Ga2AsCl (100) surface (Pmn21), 6.0 Å film | GGA-PBEsol | surface energy γ 0.35 J m⁻²
corundum V2O3 (0001) surface, 9.5 Å film | GGA-PBEsol | mean nearest-neighbour (NN) spacing 1.877 Å | extent of the slab's atomic coordinates along the surface normal 8.292 Å | shortest interatomic contact 1.768 Å
B20-type MnGe (001) surface, 7.1 Å film | GGA-PBE | mean nearest-neighbour (NN) spacing 2.453 Å | extent of the slab's atomic coordinates along the surface normal 5.761 Å | shortest interatomic contact 2.420 Å
CrMo3C2N2 (P-6m2), neutral antisite N on the C sublattice (N_C), 32-atom cell | GGA-PBE | DOS within ~0.4 eV of E_F 0.419 states/eV per atom
FeCoPd (110) surface (I4mm), 7.8 Å film | EAM (force field) | surface energy γ 1.79 J m⁻²
AlGa3As4 (Cm), (010) surface, 9.9 Å film | LDA | VBM depth below vacuum 5.40 eV
Mg3Zn2Cd3S8 (Pm) | LDA | directional harmonic mean hole mass ⟨1/m_h*⟩⁻¹ 0.478 m0 | enthalpy of mixing ΔH_mix from the Pm end members Mg3Zn5S8 and Mg3Cd5S8 6.083 meV/atom
AlBAs2 (11-20) surface (R3m), 9.2 Å film | PBE0@PBE | electron affinity (EA) 4.00 eV
NbMoSe3Te (P3m1), Fe-for-Nb substitution (Fe_Nb), 1 in 4 | rev-vdW-DF2 | DOS within ~0.4 eV of E_F 0.285 states/eV per atom
SnPbF4 (P4/mmm) | GGA-PBE | volume per atom 17.2 A^3/atom
GeSi2O6 (C2), neutral Si interstitial, 36-atom cell | GGA-PBEsol | maximum host-atom displacement 1.691 Å
WSeS (P-6m2), neutral W monovacancy (V_W) (next to 6 S), 36-atom cell | HSE06@PBE | calculated maximum bandgap in the neighbourhood of the Fermi energy 0.699 eV | calculated ε(lowest unoccupied) − ε(highest occupied) 0.699 eV [lab value: WSeS (P3m1): optical gap = 1.84 eV (film, 1 layer, photoluminescence band centre)]
C54-TiSi2 (010) surface, 8.2 Å film | GGA-PBE | DOS within ~0.2 eV of E_F 0.539 states/eV per atom
cubic antiperovskite Na3OCl, neutral Na monovacancy (V_Na), 35-atom cell, from the pure elements | MACE-MPA-0+D3(BJ) (machine-learned potential) | formation energy E_f 1.31 eV
Sn2Ge3SiN8 (Pm) | PET-MAD-S 1.6 (machine-learned potential) | volume per atom 13.3 A^3/atom
RhCo2Ni (Pmm2) | GGA-PBE | DOS within ~0.4 eV of E_F 1.125 states/eV per atom | spin polarization around the Fermi energy -41.71 % | max. atomic spin moment m_s 1.898 μ_B
In3PAsSb (11-20) surface (P3m1), 6.5 Å film | GGA-PBEsol | VBM depth below vacuum 4.92 eV
GeSi5N8 (Pm), neutral Ge-on-N antisite (site 6 of 8), 28-atom cell, from the pure elements | SevenNet-0 (machine-learned potential) | formation energy E_f 7.28 eV
BaSrTi2O6 (P4/mmm), neutral Ti monovacancy (V_Ti), 30-atom cell, from the pure elements | MACE-MPA-0 (machine-learned potential) | formation energy E_f 13.75 eV
C3Si (P3m1), In-for-Si substitution (In_Si), 1 in 9 | SevenNet-l3i5 (machine-learned potential) | ΔE_sub 3.96 eV
V2FePd (P4/mmm), neutral Fe monovacancy (v_Fe), 32-atom cell | GGA-PBE | DOS within ~0.4 eV of E_F 1.185 states/eV per atom
YInSc5N7 (Cm) | BLYP (remark: doubtful: it includes the strain energy of another functional's geometry) | ΔH_f -1.51 eV per atom
TiSn2S6 (P-3m1), Ta-for-Ti substitution (Ta_Ti), 1 in 4 | PBE+D3(BJ) | ΔE_sub 0.67 eV
rutile-type SiO2 (001) surface, 6.7 Å film | r²SCAN | VBM depth below vacuum 7.17 eV [lab value: SiO2 (amorphous): ionisation energy = 9.4 eV]